Formula & Symmetry & Case & Functional & Result & measured \\
\hline
tetragonal Zr₃Bi & I-4, #82 & - & DFT-r2SCAN & particle elongation (Gibbs–Wulff construction) 1; degree of flatness of the equilibrium particle shape 1.02; area fraction of the dominant facet family in the Wulff shape 31 %; weighted surface energy γ̄ (Wulff shape) 1.327 J m⁻²; formation energy at a particle size of 5 nm -0.073 eV per atom; sphericity of the Wulff shape 0.96 & - \\
Hf3P & I-4 & - & DFT-r2SCAN & atomic volume 19.0 A^3/atom & - \\
triclinic Mn₁₆TiSi₁₅O₄₈ & P1, #1 & - & r2SCAN+U & shear modulus G 49 GPa; elastic modulus 126 GPa & - \\
orthorhombic NaTa₃N₅ & Cmcm, #63 & neutral N vacancy defect (VN), at the N-rich extreme & DFT-r2SCAN & defect formation energy 2.57 eV & - \\
geikielite (MgTiO₃) & - & - & DFT-r2SCAN & particle elongation (Gibbs–Wulff construction) 1; degree of flatness of the equilibrium particle shape 1.29; area fraction of the dominant facet family in the Wulff shape 36 %; weighted surface energy γ̄ (Wulff shape) 1.273 J m⁻²; formation energy at a particle size of 5 nm -3.136 eV per atom; sphericity of the Wulff shape 0.93 & - \\
(10-10) dhcp La surface & - & - & DFT-r2SCAN & work function Φ 3.08 eV & La (P63/mmc): work function 3.5 eV (photoelectric measurement) \\
monoclinic Sr₂Ca₂P₃ & C2/m, #12 & - & r2SCAN+rVV10 & total magnetic moment per atom 0.00 μ_B/atom & - \\
(103) tetragonal ScMn₂B₂ surface & I4/mmm, #139 & - & DFT-r2SCAN & work function Φ 3.54 eV & - \\
(001) chalcostibite CuSbS₂ surface & Pnma, #62 & - & r2SCAN+rVV10 & surface energy γ 0.39 J m⁻² & - \\
GdCu2 & P6/mmm & - & DFT-r2SCAN & crystal density 8.50 g cm⁻³; energy relative to competing phases 9 meV atom⁻¹; energy of cohesion 4.13 eV per atom; N(E_F) 0.46 per eV per atom & - \\
(11-1) monoclinic PdIn₃₂As₇P₂₄ surface & Cm, #8 & - & r2SCAN+rVV10 & surface energy γ 0.79 J m⁻² & - \\
monoclinic Ba₂LaRuO₆ & C2/m, #12 & - & the RPA on the spins' coupling (on r2SCAN+U's orbitals) & RPA energy difference ΔE = E(AFM) − E(FM) -27 meV per magnetic atom & - \\
zinc-blende GaP & F-43m & - & DFT-HSE06 & HSE06 hole complexity factor 2.4; minimum effective mass of holes over all directions at the HSE06 level 0.50 m_e; HSE06 hole effective mass along the heaviest direction 0.50 m_e; HSE06 minimum direct VB1–VB2 splitting near the VBM 0.00 eV; assured valence-band Fermi surface complexity factor N_v*K* from HSE06 2.4; assured DOS mass m_d* for holes from HSE06 0.88 m_e & - \\
monoclinic Zn₂Sn₂AsP₃ & C2, #5 & - & r2SCAN+rVV10 & atomic volume 23.0 A^3/atom & - \\
A15 V3As & Pm-3n & (211) surface & DFT-r2SCAN & work function Φ 3.91 eV & - \\
(112) orthorhombic KSCN surface & Pbcm, #57 & - & the study of adsorption in HSE06+D4 (starting from r2SCAN's structures) & ΔE_H* (HSE06+D4) 1.40 eV & - \\
tetragonal CrNi₆Sn & P4/mmm, #123 & - & DFT-r2SCAN & total magnetic moment per atom 0.27 μ_B/atom & - \\
MgPt6Cu & Fm-3m & - & DFT-r2SCAN & formation enthalpy -0.37 eV per atom & - \\
tetragonal SrSmAlO₄ & I4mm, #107 & - & DFT-r2SCAN & atomic volume 12.1 A^3/atom & - \\
hexagonal PtTl₃ & P6₃22, #182 & - & DFT-r2SCAN & formation enthalpy -0.05 eV per atom & - \\
(112) orthorhombic ZrCuGe surface & Pnma, #62 & - & DFT-PBEsol & surface energy γ 1.86 J m⁻² & - \\
CeCu4Ga & Cmmm & (041) surface & DFT-r2SCAN & work function Φ 3.51 eV & - \\
scrutinyite-type SnO₂ & - & Co substitutional on Sn (CoSn) & r2SCAN, against HSE06's band edges & donor depth below E_c 1.85 eV; acceptor charge transition level referenced to the VBM 2.28 eV; ionisation energy of the defect's deepest level with respect to the closer band edge 1.29 eV & - \\
orthorhombic InAsSe & Pnma, #62 & - & DFT-r2SCAN & total magnetic moment per atom 0.00 μ_B/atom & - \\